Calculated properties

In experiments on unstrained GaN (2H, P63mc), the band gap is 3.4 eV. HSE06@PBE predicts that GaN (+1.8% shear strain between [0001] and [11-20]) has a calculated bandgap energy of 2.88 eV.
rev-vdW-DF2 predicts that Ge2BiSb3Se8 (space group Cm) has a volume of 25.4 Å³ per atom.
PBEsol gives NbVO<sub>4</sub> (space group Pbcn) a magnetization M of 0.33 μB per atom.
HSE06 gives NbFeBa<sub>2</sub>O<sub>6</sub> (space group P4/mmm) (-3% biaxial strain in the (110) plane) (remark: not the ground state) a highest spin moment of any atom of 4.200 Bohr magnetons.
RPBE gives CsCl-type AuCs (space group Pm-3m) a calculated E<sub>g</sub>^dir of 2.230 eV.
PET-OMat-S (machine-learned potential) predicts that ordered Sc<sub>0.4</sub>Ga<sub>0.4</sub>Al<sub>0.2</sub>N (space group I4mm) has a softest optical mode frequency at q = 0 (negative if unstable) of -115.4 cm^-1.
PET-OMAD-S (machine-learned potential) gives fluorite CaF<sub>2</sub> (+1.5% uniaxial strain along [110]) a softest optical mode frequency at q = 0 (negative if unstable) of 236.8 cm^-1.
When CrN (orthorhombic antiferromagnetic, Pnma) is measured, the ordered moment is 2.36 μB (for Cr, neutron diffraction). HSE03 predicts that CrN (space group I4/mmm) has a highest spin moment of any atom of 2.672 Bohr magnetons.
PBE gives FeCo<sub>3</sub> (space group P-3m1) (on the lattice of Co3Al) (remark: doubtful) a density of states within about 0.2 eV of the Fermi energy of 1.280 states/eV per atom.
PBEsol predicts that AlB3N3P (space group Cm) (+2% biaxial strain in the (001) plane) has a lattice parameter a of 12.46 angstrom, a b-axis lattice constant of 2.843 angstrom, a c-axis lattice parameter of 4.860 angstrom, a D<sub>calc</sub> of 2.698 g/cm³, an average nearest-neighbor distance of 1.582 angstrom and a shortest center-to-vertex distance in the N coordination polyhedron of 1.396 angstrom.
HSE06 gives Tl8C4Te2SeS (space group R3m) (-2% biaxial strain in the (11-20) plane) (remark: doubtful: the step to a band edge, which was taken from another method's bands, may not hold here) a calculated bandgap energy of 0.00 eV.
PBEsol gives Ti<sub>3</sub>Ta<sub>2</sub>CN<sub>4</sub> (space group Cm) a D<sub>calc</sub> of 9.355 g/cm³, an average nearest-neighbor distance of 2.143 angstrom, a lattice parameter a of 7.507 angstrom, a b-axis lattice constant of 2.919 angstrom, a c-axis lattice parameter of 9.664 angstrom and a lattice angle β of the conventional cell of 106.0 deg.
GFN1-xTB (tight binding) gives ordered In<sub>0.75</sub>Al<sub>0.25</sub>N (space group Pc) (+2% biaxial strain in the (001) plane, other dimensions held) a strain energy per atom of 7.248 meV/atom and an average in-plane normal stress (+ tensile, − compressive) of 3.457 GPa.
PBEsol predicts that ordered BTa<sub>0.5</sub>Nb<sub>0.5</sub>O<sub>4</sub> (space group I-4m2) (remark: doubtful: the result may have an error that comes from the set-up or the analysis) has a m<sub>e</sub>* of 3.23 mₑ.
r2SCAN gives Bi<sub>2</sub>ZnSiO<sub>6</sub> (space group R3) a hole effective mass (harmonic mean over directions) of 1.320 mₑ.
MACE-MPA-0 (machine-learned potential) predicts that ordered Ta<sub>0.5</sub>Nb<sub>0.5</sub>N (space group P-6m2) (-1.2% biaxial strain in the (0001) plane) has a strain energy per atom of 8.042 meV/atom and an average in-plane normal stress (+ tensile, − compressive) of -9.929 GPa.